Simulation summary

GGA-PBEsol run on C3NbTaTi in Imm2, orthorhombic, (010) slab, t_film = 4.4 Å finished: density of states within about 0.2 eV of the Fermi level = 0.431 states/eV per atom
MACE-MPA-0 (machine-learned potential) run on Ta2NbSi6 in C222 finished: formation energy = -0.51 eV per atom
r²SCAN+D3(BJ) run on MoS4Se3TeW3 in Pm, monoclinic finished: hole mass (harmonic mean over directions) = 0.860 m_e, energy of mixing from W3MoS4Se4 and W3MoS4Te4 in the Pm structure = 8.700 meV/atom
GGA-PBEsol run on Mo2Ni3P in P63/mmc, hexagonal finished: lattice constant a = 4.698 Å, lattice constant c = 7.324 Å, density = 9.464 g/cm³, mean distance to the nearest neighbour = 2.412 Å, shortest distance between two atoms = 2.286 Å; vs measured: a = 4.688, c = 7.601 Å (MgZn2 type, X-ray diffraction), density 9.15 g/cm³ (MgZn2 type, X-ray density, X-ray diffraction)
SevenNet-0 (machine-learned potential) run on BrCl8Cs3Mg3 in Cm, monoclinic finished: volume = 29.3 Å³ per atom
GGA-PBEsol run on Ga3AlP2As2 in R3m finished: calculated band gap = 1.11 eV
r2SCAN meta-GGA run on CoIr2 in C2/c, monoclinic, (001) slab, t_film = 10.8 Å finished: calculated band gap = 0.00 eV
DFT-LDA run on ditantalum pentoxide (Ta2O5) in Cmmm, orthorhombic, (010) slab, t_film = 19.5 Å finished: electron affinity = 5.11 eV; vs measured: Ta2O5 (phase not stated): electron affinity 3.3 eV
MEAM (force field) run on CoFe2Ni in P4/mmm, tetragonal (remark: without LO-TO splitting) finished: highest zone-center phonon = 282 cm⁻¹
PW91 run on cubic aluminium antimonide finished: calculated smallest direct gap = 1.332 eV; vs measured: smallest direct gap 2.22 eV
GGA-PBEsol run on AlB2-type zirconium boride in P6/mmm, hexagonal finished: formation energy = -1.08 eV per atom; vs measured: formation enthalpy -78 kcal/mol, or -1.13 eV/atom (hexagonal)
optB88-vdW run on BiScSe2Te in R3m, sheet, 1 layer finished: formation energy = -0.85 eV per atom
MACE-MPA-0 (machine-learned potential) run on Ba2SnPbO6 in Fm-3m finished: formation energy = -2.07 eV per atom
r²SCAN+rVV10 run on AlN3Sc2, film with its surfaces parallel to the (10-10) planes, thickness ≈ 8 Å, indexed as {211} in the underlying cubic cell, Ga substituted for the outermost Sc finished: electron affinity = 5.21 eV
LAK run on Ge5PbSi3Sn in Cm, monoclinic finished: formation energy = 0.14 eV per atom
GGA-PBE run on CoNiSi2 in Pmc21, orthorhombic, (010) slab, t_film = 5.8 Å finished: density of states within about 0.2 eV of the Fermi level = 0.779 states/eV per atom
HSE03 run on MoSnSi in P3212, (0001) surface, 4.7 Å film finished: calculated band gap = 0.00 eV
SevenNet-0 (machine-learned potential) run on Pt3SSe5, substitutional phosphorus impurity at the sulfur site in a sheet, on 1 of 4 sublattice sites finished: substitution energy = -0.06 eV
r2SCAN meta-GGA run on C2GeSi2Sn in P3m1, trigonal finished: volume = 15.6 Å³ per atom
GGA-PBEsol run on Se2SnSr in R-3m, rhombohedral finished: calculated smallest direct gap = 0.992 eV
GGA-PBE run on Al2GaSb3 in P3m1, trigonal, neutral antimony-on-gallium antisite defect, 24-atom cell, μi = μi(pure element) (remark: doubtful) finished: formation energy = 1.58 eV
GGA-PBEsol run on Al4F3N3 in C2, monoclinic finished: volume = 9.7 Å³ per atom
PBE+D4 run on indium monophosphide (InP), film with its surfaces parallel to the (110) planes, ~8 Å thick, outermost P replaced by As finished: electron affinity = 3.77 eV
PBE+D3(BJ) run on Sb2Se2Te in R-3m, rhombohedral, atomically thin sheet, 1-layer finished: calculated smallest direct gap = 1.022 eV